Computed values

Q: What does PBEsol with Hubbard-I f levels give for AlCYb3 (space group Pm-3m, no. 221)?
A: The theoretical band gap in the Hubbard-I approximation (zero or set by a 4f level) is 0.0 eV.

Q: What does r2SCAN give for BaMn2P2 (space group I4/mmm)?
A: The electron effective mass for density of states calculations is 0.57 m₀, the electron effective mass in the lightest direction is 0.26 m₀, the m*_e along the heaviest axis is 0.84 m₀, the CB to CB+1 separation ΔE at the CBM k-point is 0.66 eV, the m*_DOS,h is 1.95 m₀ and the m_h* along the lightest direction is 0.73 m₀.

Task: estimate the r2SCAN+rVV10 result for Nb2Se4Sr (space group Pmn21, no. 31).
Answer: calculated density 5.89 g/cm³, E_compound − E_competing phases 74 meV atom⁻¹ and cohesive energy 5.11 eV per atom

Q: What does r2SCAN give for cation-ordered wurtzite N4WZn3?
A: The electron effective mass is 1.20 m₀.

Q: What does r2SCAN give for rock-salt NY (space group Fm-3m, no. 225)?
A: The calculated density is 5.82 g/cm³, the E_compound − E_competing phases is -334 meV atom⁻¹ and the cohesive energy is 6.41 eV per atom.
Experiment gives it a density of 5.89 g/cm³ (X-ray density) and a cohesive energy of 1197 kJ/mol (heats of formation).

Task: estimate the PBEsol, from the optical spectrum result for CaNiSiZn (space group Cmcm, no. 63) (wavelength: 633, thickness: 10).
Answer: intraband plasma energy ħω_p 5.36 eV

Q: What does r2SCAN give for NaBa(BH4)2 (space group R-3m)?
A: The phonon-limited resistivity at 300 K along the most conductive direction (r2SCAN) is 88.35 micro-ohm cm.

Q: What does linear response in PBEsol give for AuInTi6 (space group Pm-3, no. 200)?
A: The λ_e-ph is 0.50.

Q: What does PBEsol, from the optical spectrum give for Al2C2Nb3Zr (space group P3m1, no. 156) (wavelength: 450, thickness: 10)?
A: The intraband plasma energy ħω_p is 3.54 eV.

Q: What does HSE06 give for CCaN2 (space group R-3m, no. 166)?
A: The theoretical direct gap E_g^dir is 5.68 eV.

Q: What does r2SCAN+rVV10 give for Br4GaIn (space group Pnna, no. 52)?
A: The cell volume per atom is 32.7 Å³ per atom.

Task: estimate the r2SCAN result for HgPbPd3Se2 (space group R-3m, no. 166).
Answer: current spin polarization (I_maj − I_min)/(I_maj + I_min) 0.0 %, lowest Drude plasma frequency in any crystal direction 2.75 eV, maximum plasma frequency over all directions 3.17 eV, ρ × λ 26.0 10⁻¹⁶ Ω m², best-axis resistivity scaling figure of merit ρ_0 × λ 23.3 10⁻¹⁶ Ω m² and resistivity times electron mean free path along the axis where the product is largest 33.8 10⁻¹⁶ Ω m²

Q: What does r2SCAN give for Cu3Se8 (space group R-3)?
A: The net magnetic moment μ is 0.00 μ_B/atom.

Task: estimate the r2SCAN result for Ge5Li4O12 (space group C2/c, no. 15).
Answer: cell volume per atom 9.6 Å³ per atom
As measured, Ge5Li4O12 (P-1) has a volume of 9.88 Å³/atom (diffraction).

Task: estimate the r2SCAN result for PScZr (space group Pnma, no. 62).
Answer: α_sol (flat surface) 48 %, plasmonic FOM (−Re ε/Im ε) at 633 nm 0.00, reflectivity at 633 nm 48 %, difference in reflectivity between polarization directions at a wavelength of 633 nm 7 points and second-highest principal plasma energy divided by the highest 1

Q: What does r2SCAN with spin-orbit coupling give for AsGeTe (space group P-3m1, no. 164)?
A: The band gap calculated with r2SCAN including spin-orbit coupling is 0.00 eV and the r2SCAN topological gap is 0.00 eV.